First-principles data

Calculations on V3NbO8 (P2/m) with HSE06 yield an enthalpy of formation of -2.67 eV/atom. Calculations on AcLiN (P4/nmm) with r2SCAN yield an enthalpy of formation of -0.64 eV/atom. With PBEsol, we obtain for Zr3Si (P42/n) an enthalpy of formation of -0.61 eV/atom. As measured, it has a formation enthalpy of -52 kcal/mol (single crystal, 298.15 K). Calculations on ZrPbO3 (Amm2) with HSE06 yield an enthalpy of formation of -2.53 eV/atom. With r2SCAN, we obtain for allabogdanite (Fe2P) an enthalpy of formation of -0.32 eV/atom. Experimentally, Fe2P (P-62m) has a formation enthalpy of -160.2 kJ/mol, or -0.5535 eV/atom (298 K). With r2SCAN, we obtain for BaTa2O6 (P-31m) an enthalpy of formation of -3.27 eV/atom. Calculations on HfGe7Si16S48 (C2) with r2SCANh yield an enthalpy of formation of -0.64 eV/atom. With r2SCAN+U+rVV10, we obtain for B-phase VO2 an enthalpy of formation of -2.45 eV/atom. As measured, VO2 (alpha, P21/c) has a formation enthalpy of -2.4653 eV/atom (298 K). Calculations on NbZr8Si7O32 (I-4) with PBE0 yield an enthalpy of formation of -3.19 eV/atom. With r2SCAN+rVV10, we obtain for Ni2CaP2 (I4/mmm) an enthalpy of formation of -0.94 eV/atom. Calculations on Cu4SrSi (Cmmm) with r2SCAN yield an enthalpy of formation of -0.17 eV/atom. With r2SCAN+rVV10, we obtain for IrS4 (P21/m) an enthalpy of formation of -0.28 eV/atom. Calculations on Pt3Hf2 (I4/mmm) with r2SCAN+rVV10 yield an enthalpy of formation of -1.18 eV/atom. Calculations on Bi4As2S3 (P-3m1) with rev-vdW-DF2 yield an enthalpy of formation of -0.20 eV/atom. Calculations on Zr4InTe8 (R-3m) with r2SCAN yield an enthalpy of formation of -0.97 eV/atom. With r2SCAN+rVV10, we obtain for Sc5Sb4Te (I4/m) an enthalpy of formation of -1.20 eV/atom. With r2SCAN, we obtain for AgZn3GaS5 (C2221) an enthalpy of formation of -0.82 eV/atom. With r2SCAN, we obtain for Mn6Co5Ga (Cm) an enthalpy of formation of -0.18 eV/atom. Calculations on Sn9Au7Sr4 (P-4m2) with r2SCAN yield an enthalpy of formation of -0.54 eV/atom. Calculations on spiroffite-type Co2Te3O8 with PBEsol yield an enthalpy of formation of -0.94 eV/atom. Experimentally, it has a formation enthalpy of -1.207 eV/atom (powder, 298.15 K, acid-solution calorimetry in 5 N HCl). Calculations on tetragonal Pb2CsCl5 with r2SCAN+rVV10 yield an enthalpy of formation of -1.71 eV/atom. With r2SCAN+rVV10, we obtain for pyrite-type ZnSe2 an enthalpy of formation of -0.45 eV/atom. Calculations on GeSb2Te4 (R3m) with r2SCAN+rVV10 yield an enthalpy of formation of -0.10 eV/atom. Experimentally, GeSb2Te4 (phase not stated) has a formation enthalpy of -92 kJ/mol. Calculations on β-Si3N4 (P63/m) (no spin) with r2SCAN yield an enthalpy of formation of -1.28 eV/atom. Experiment gives Si3N4 (P63/m) a formation enthalpy of -828 kJ/mol, or -1.226 eV/atom (powder, 298.15 K, fluorine combustion calorimetry). With r2SCAN, we obtain for CoY15Se16S16 (P1) an enthalpy of formation of -1.82 eV/atom. Calculations on Sr2CoGe2O7 (P-421m) with r2SCAN+U yield an enthalpy of formation of -2.39 eV/atom. With r2SCAN+rVV10, we obtain for ZrGa5La3O14 (P321) an enthalpy of formation of -2.92 eV/atom. Calculations on defect chalcopyrite Ga2CdSe4 with r2SCAN yield an enthalpy of formation of -0.75 eV/atom. With r2SCAN+rVV10, we obtain for AgMnBr4 (P21/c) an enthalpy of formation of -0.76 eV/atom. With r2SCAN+rVV10, we obtain for Na3Fe5O9 (C2/c) an enthalpy of formation of -1.78 eV/atom. Calculations on Sr4Cu2O7 (C2/m) with r2SCAN yield an enthalpy of formation of -2.16 eV/atom. Calculations on Sn4NiDy (Cmmm) with r2SCAN yield an enthalpy of formation of -0.35 eV/atom.